{"formula": "Y2GaAlN4 (yttrium gallium aluminum nitride)", "sg": "No. 82", "xc": "AM05", "atomic volume [Å³ per atom]": 12.9}
{"formula": "Ca1 S3 Sn2 Sr1 Te1", "sg": "No. 6", "xc": "DFT-PBEsol", "atomic volume [Å³ per atom]": 27.0}
{"formula": "M'-YTaO4", "case": "+2% isotropic strain within the (100) plane", "xc": "CHGNet 0.3.0 (machine-learned potential)", "atomic volume [Å³ per atom]": 13.0, "observed": "unstrained YTaO4 (P2/c): volume 12.22 Å³/atom (diffraction)"}
{"formula": "SrAl", "sg": "Pm-3m", "xc": "r2SCAN+D3(BJ)+SOC", "atomic volume [Å³ per atom]": 30.1}
{"formula": "SrMg2N2 (strontium magnesium nitride)", "sg": "No. 164", "xc": "AM05", "atomic volume [Å³ per atom]": 14.3}
{"formula": "Cu2Si (copper silicide)", "sg": "No. 225", "xc": "revTPSS", "atomic volume [Å³ per atom]": 13.5}
{"formula": "intermetallic Nb3Cu", "sg": "No. 223", "xc": "DFT-PBEsol", "atomic volume [Å³ per atom]": 16.2}
{"formula": "GaNbO4 (gallium niobium oxide)", "sg": "No. 12", "case": "+1.5% isotropic strain within the (010) plane", "xc": "r2SCAN+rVV10", "atomic volume [Å³ per atom]": 12.6, "observed": "unstrained GaNbO4 (C2): volume 12.59 Å³/atom (diffraction)"}
{"formula": "TiAs2S6", "sg": "R3", "xc": "r2SCAN+D3(BJ)-ATM", "atomic volume [Å³ per atom]": 23.8}
{"formula": "Ta2S5", "sg": "C2/m", "xc": "DFT-r2SCAN", "atomic volume [Å³ per atom]": 30.0}
{"formula": "cubic perovskite BaNbO3", "xc": "DFT-r2SCAN", "atomic volume [Å³ per atom]": 13.8, "observed": "volume 13.18 Å³/atom (diffraction)"}
{"formula": "RbCdSbBr3Cl3", "sg": "P1", "case": "+0.8% uniaxial strain along [100]", "xc": "BLYP", "atomic volume [Å³ per atom]": 39.6}
{"formula": "Cs2CaZnAs2", "sg": "P-4m2", "xc": "PET-OMat-S (machine-learned potential)", "atomic volume [Å³ per atom]": 33.5}
{"formula": "NaZnSeH", "sg": "R-3m", "xc": "rev-vdW-DF2", "atomic volume [Å³ per atom]": 18.5}
{"formula": "SrCu2O3 (strontium copper oxide)", "sg": "No. 59", "xc": "DFT-HSE06", "atomic volume [Å³ per atom]": 13.3}
{"formula": "AlNbO4", "sg": "Cmmm", "xc": "DFT-r2SCAN", "atomic volume [Å³ per atom]": 10.3}
{"formula": "PdAuAgIn", "sg": "I-4m2", "xc": "SevenNet-0 (machine-learned potential)", "atomic volume [Å³ per atom]": 18.0}
{"formula": "intermetallic Sr3MgAg2", "sg": "No. 123", "xc": "DFT-HSE06", "atomic volume [Å³ per atom]": 33.1}
{"formula": "wurtzite BeO", "sg": "P63mc", "case": "+2% biaxial strain in the (10-10) plane", "xc": "Tersoff (force field)", "atomic volume [Å³ per atom]": 7.7, "observed": "unstrained BeO (P63mc): volume 6.90 Å³/atom (diffraction)"}
{"formula": "ordered Al0.75Ga0.25O", "sg": "No. 1", "case": "-2.4% strain applied along the [001] axis", "xc": "DFT-r2SCAN", "atomic volume [Å³ per atom]": 14.7}
{"formula": "Ag1 Li2 P1 S1 Se3", "sg": "No. 8", "xc": "DFT-r2SCAN", "atomic volume [Å³ per atom]": 22.3}
{"formula": "Ag2 Cu1 Si1 Te4", "sg": "No. 121", "xc": "DFT-HSE06", "atomic volume [Å³ per atom]": 28.9}
{"formula": "ordered Mg0.8Zn0.2O", "sg": "No. 166", "xc": "AM05", "atomic volume [Å³ per atom]": 9.6}
{"formula": "monoclinic Ga2S3", "case": "at 4 GPa", "xc": "PET-MAD-S 1.6 (machine-learned potential)", "atomic volume [Å³ per atom]": 20.1, "observed": "Ga2S3 (Cc) at ambient pressure: volume 21.34 Å³/atom (294 K, diffraction)"}
{"formula": "intermetallic Ti3Ru", "sg": "No. 71", "xc": "DFT-r2SCAN", "atomic volume [Å³ per atom]": 15.7}
{"formula": "Cd1 Cu2 S2 Se2 Si1", "sg": "No. 42", "case": "at 2 GPa", "xc": "SevenNet-l3i5 (machine-learned potential)", "atomic volume [Å³ per atom]": 20.7}
{"formula": "2H-WSe2", "sg": "P63/mmc", "xc": "PET-OMAD-S+D3(BJ) (machine-learned potential)", "atomic volume [Å³ per atom]": 18.8, "observed": "volume 20.26 Å³/atom (diffraction)"}
{"formula": "As7 B1 Ga5 In1", "sg": "No. 160", "case": "-3% strain applied along the [0001] axis", "xc": "DFT-HSE06", "atomic volume [Å³ per atom]": 22.0}
{"formula": "SrCaAu2As2 (strontium calcium gold arsenide)", "sg": "No. 44", "xc": "r2SCAN+D3(BJ)-ATM", "atomic volume [Å³ per atom]": 23.2}
{"formula": "intermetallic Ba6SrCa2Zn3", "sg": "No. 35", "case": "+1.5% isotropic strain within the (001) plane", "xc": "DFT-PBEsol", "atomic volume [Å³ per atom]": 41.1}
{"formula": "RuGe2 (ruthenium germanide)", "sg": "No. 12", "case": "+1% strain applied along the [100] axis", "xc": "PET-MAD-S 1.6 (machine-learned potential)", "atomic volume [Å³ per atom]": 15.6}
{"formula": "intermetallic Sr5CaAg4Zn2", "sg": "No. 12", "case": "at 2 GPa", "xc": "SevenNet-0 (machine-learned potential)", "atomic volume [Å³ per atom]": 28.0}